MgZn2O3 in P3m1 was studied in PBE, where its cell volume per atom equals 12 A^3/atom. the vanadium platinum nickel silicide V₂PtNiSi₄ in Pm was studied in PBE, where its cell volume per atom equals 14 A^3/atom. Within r²SCAN, Cd2Zn3S3Se2 in R3m (+3% uniaxial strain along [0001]) is found to have a cell volume per atom of 23 A^3/atom. Within PBE, the zirconium hafnium niobium nitride ZrHfNbN₃ in Imm2 is found to have a cell volume per atom of 12 A^3/atom. Within r²SCAN, the gallium aluminum antimonide Ga₂AlSb₃ in I4̄m2 is found to have a cell volume per atom of 29 A^3/atom. SnGe2O6 in C2 (-1% biaxial strain in the (010) plane) was studied in PBE, where its cell volume per atom equals 15 A^3/atom. Within MACE-MPA-0 (machine-learned potential), HfTiGe₂Si₂ in C2 (+2.4% (001) biaxial strain) is found to have a cell volume per atom of 17 A^3/atom. fluorite-type PtSn₂ (-1.6% (001) biaxial strain) was studied in PBEsol, where its cell volume per atom equals 22 A^3/atom. In the lab, unstrained PtSn2 (Fm-3m) shows a volume of 22.25 Å³/atom (diffraction).